DFT results

r²SCAN predicts that 2H-GaAs ([11-20] axis strained by -2.25%, remaining dimensions unchanged) has a calculated Eg (direct) of 1.001 eV. Experiment gives unstrained GaAs (zincblende, F-43m) a band gap of 1.42 eV (297 K, earlier measurement quoted from literature).